HISS predicts that chalcopyrite magnesium silicon arsenide has a calculated electronic band gap at the HISS level of 2.07 eV and a calculated Eg^dir − Eg (HISS) of 0.00 eV. Experiment gives it a band gap of 1.83 eV.

HISS predicts that Mo₃N₂ (No. 166) has a calculated electronic band gap at the HISS level of 0.00 eV.